Computed values

crystal & symmetry & functional & result & measured \\
\hline
rock salt RbBr & Fm$\bar{3}$m & RPBE & formation energy -1.77 eV per atom & formation enthalpy -394.6 kJ/mol (cubic, 298 K) \\
tetragonal Heusler Rh$_2$FeSn & - & PBE0 & net magnetic moment 1.06 μB per atom & saturation moment per atom 0.925 μB \\